First-principles data

## Sn3SSe2 (Cmcm, no. 63)
DFT-PBEsol results
ρ: 5.916 g/cm³
avg. NN distance r_NN: 2.901 Å
a: 5.889 Å
lattice parameter b: 17.67 Å
c-axis lattice parameter: 5.892 Å

## W3P (I-42m, no. 121)
DFT-r2SCAN results
density of electronic states g(E) within roughly 0.4 eV on either side of the Fermi level: 0.574 states/eV per atom

## ordered W0.5Mo0.5Te2 (P-6m2, no. 187), ε_biax = +1.5% in the (0001) plane, all other strains zero
rev-vdW-DF2 results
remark: without LO-TO splitting
highest-frequency Γ mode without LO–TO splitting: 279 cm^-1

## InTe (P-6m2)
PBE+D3(BJ) results
remark: without LO-TO splitting
highest-frequency Γ mode without LO–TO splitting: 202 cm^-1

## Sn4C3Ge (P3m1, no. 156), ε_[1-100] = -1%, uniaxial
rev-vdW-DF2 results
a: 3.675 Å
c-axis lattice parameter: 12.87 Å
ρ: 6.405 g/cm³
avg. NN distance r_NN: 2.262 Å
shortest C–neighbor distance in the first coordination shell: 2.210 Å
distance from C to its farthest first-shell neighbor: 2.242 Å

## ZrGeO4 (I-4m2)
DFT-r2SCAN results
remark: without LO-TO splitting
highest-frequency Γ mode without LO–TO splitting: 729 cm^-1
experiment: ZrGeO4 (I41/a): highest zone-centre phonon 802 cm⁻¹ (powder, Raman spectroscopy)

## Se (P3121), +1.2% biaxial strain in the (0001) plane
revPBE+D3(BJ) results
lowest zone-centre optic mode frequency (negative when imaginary): 133.7 cm^-1

## InBN2 (P3m1)
WC results
reciprocal of the direction-averaged inverse hole effective mass: 0.379 m₀

## Co2AlSi2 (P-3m1)
DFT-PBE results
average volume per atom: 12 Å³ per atom

## HfZr4WN6 (Pm, no. 6)
MACE-MPA-0 (machine-learned potential) results
lowest zone-centre optic mode frequency (negative when imaginary): 65.60 cm^-1

## IrPt3Ge4 (Pm, no. 6)
MS2 results
density of electronic states g(E) within roughly 0.2 eV on either side of the Fermi level: 0.276 states/eV per atom

## β-Si3N4, +2.4% equibiaxial strain in (0001)
DFT (LDA) results
ΔE vs. the undeformed cell: 19.99 meV per atom
direction-averaged in-plane stress σ_ip (positive for tension): 12.98 GPa

## pyrite IrO2
DFT (LDA) results
remark: doubtful: it includes the strain energy of another functional's geometry
formation energy: -1.1 eV atom⁻¹
experiment: IrO2 (P42/mnm): formation enthalpy -58 kcal/mol, or -0.838 eV/atom (298 K)

## Mo3ReS7Te (P3m1, no. 156)
DFT-PBEsol results
density of electronic states g(E) within roughly 0.4 eV on either side of the Fermi level: 0.191 states/eV per atom

## NbTa2C3 (P-3m1, no. 164)
revPBE results
remark: doubtful: it includes the strain energy of another functional's geometry
formation energy: -0.6 eV atom⁻¹

## Ti4CN3 (Pm-3m, no. 221)
GFN1-xTB (tight binding) results
polycrystalline P-wave velocity: 8.588 km/s
v_t (polycrystal): 4.630 km/s
Debye temperature Θ_D from the average sound velocity: 729.7 K